Ta3Pd (Cmmm), pressurized to 8 GPa by r2SCAN meta-GGA -> volume 16.5 Å³ per atom
L12 TiPd3, -3.6% [111] uniaxial strain, lateral dimensions fixed by HSE06 hybrid DFT -> density of states within about 0.2 eV of the Fermi level 0.239 states/eV per atom, mean Fermi velocity 4.054 10⁵ m/s, energy relative to the unstrained cell 23.98 meV/atom, uniaxial stress, positive in tension -14.69 GPa
NbPtSe2Te2 (P-3m1) by r2SCAN+rVV10 -> lattice constant a 3.711 Å, lattice constant c 12.27 Å, density 7.955 g/cm³, mean distance to the nearest neighbour 2.657 Å
MnFeGe2 (P4/mmm), 33% unlike-species pairs, P4/mmm ordering by BEEF-vdW -> magnetic moment 0.17 μB per atom
Rb2K2ZnP2 (R-3m), +3.6% [1-100] uniaxial strain, lateral dimensions fixed by HSE06 hybrid DFT -> computed smallest direct gap 1.523 eV, energy relative to the unstrained cell 3.791 meV/atom, uniaxial stress, positive in tension 0.894 GPa
LaPtPdIn (P6_3mc) by PBEsol+SOC -> computed band gap 0.00 eV
Pt2Ni (Immm), magnetic moments reversed on every other (110) plane by r2SCAN meta-GGA (remark: doubtful) -> density of states within about 0.4 eV of the Fermi level 1.297 states/eV per atom
Pt7Cu (Fm-3m), pressurized to 5 GPa by PET-OMAD-S (machine-learned potential) -> volume 14.3 Å³ per atom; vs experimental value: Pt7Cu (Fm-3m) at ambient pressure: volume 14.77 Å³/atom (diffraction)
C4H9Cl2F3O3PSeSb (P2_1/c) by HSE06+D3(BJ) -> computed smallest direct gap 4.699 eV, hole mass (harmonic mean over directions) 3.381 m_e
MnF2 (P4/nbm) by DFT (PBEsol) -> volume 11.5 Å³ per atom; vs experimental value: MnF2 (P42/mnm): volume 13.11 Å³/atom (diffraction)
VO2 (C2/m), constrained to the MnO2 lattice by DFT (PBEsol) -> magnetic moment 0.33 μB per atom
AsSbSeTe2, nanosheet by HSE06@PBE -> computed band gap 0.88 eV
TaPd (P4/nmm) by WC (remark: doubtful: it includes the strain energy of another functional's geometry) -> formation energy -0.37 eV per atom
FeAlGe (I4mm) by r2SCAN meta-GGA -> density of states within about 0.2 eV of the Fermi level 0.190 states/eV per atom, mean Fermi velocity 5.492 10⁵ m/s, spin polarisation near the Fermi level 99.99 %, shear modulus (Hill average) 89.14 GPa, Young's modulus (Hill average) 223.6 GPa, largest spin moment on one atom 1.315 μB
urea (CH4N2O) by HSE12s -> electron effective mass 0.76 electron masses
TaCoRu (P6_3/mmc) by DFT (PBEsol) -> volume 13.4 Å³ per atom